{"formula": "HfTiO4", "sg": "P2/c", "xc": "r²SCAN", "bulk modulus [GPa]": 166, "experiment": "HfTiO4 (columbite-type (alpha-PbO2), disordered cations, Pbcn): bulk modulus = 147 GPa (ceramic, 300 K, high-pressure x-ray diffraction)"}
{"formula": "rhombohedral Ti₈Hg₄Mg₈O₁₁", "sg": "R3̄m, No. 166", "xc": "r²SCAN", "net magnetic moment [μB per atom]": 0.00}
{"formula": "orthorhombic PbNi₂Co₁₅", "sg": "Cmcm, No. 63", "xc": "r²SCAN", "remark": "the magnetic order is undecided", "largest atomic moment [μB]": 2.02, "magnetisation [T]": 1.54, "size of the spin polarisation at Fermi level [%]": 57, "lead of parallel spins over the best other order [meV per magnetic atom]": 0.0}
{"formula": "orthorhombic Ag₂S", "sg": "P2₁2₁2₁, No. 19", "xc": "HSE06", "calculated least direct gap [eV]": 1.14, "calculated band gap with spin-orbit coupling [eV]": 0.73, "density [g/cm³]": 7.05, "energy above competing phases [meV/atom]": 40, "experiment": "Ag2S (P21/c): density = 7.3 g/cm³ (293 to 298 K); Ag2S (α): band gap = 0.9 eV (bulk, approximate); Ag2S (α, acanthite, P21/c): band gap = 0.9 eV (300 K, direct)"}
{"formula": "Pb2AlNbO6", "sg": "Fm-3m", "case": "(210) surface", "xc": "r²SCAN", "surface energy [J/m²]": 0.93}
{"formula": "ScTiNiSi2", "sg": "C2/m", "case": "(20-1) surface, no spin", "xc": "r²SCAN", "work function [eV]": 3.38}
{"formula": "orthorhombic NaSi₂N₃", "sg": "Imm2, No. 44", "xc": "HSE06", "calculated band gap [eV]": 4.24}
{"formula": "orthorhombic IrBaAs₂", "sg": "Cmcm, No. 63", "xc": "PBEsol", "shear modulus [GPa]": 36, "Young's modulus [GPa]": 95}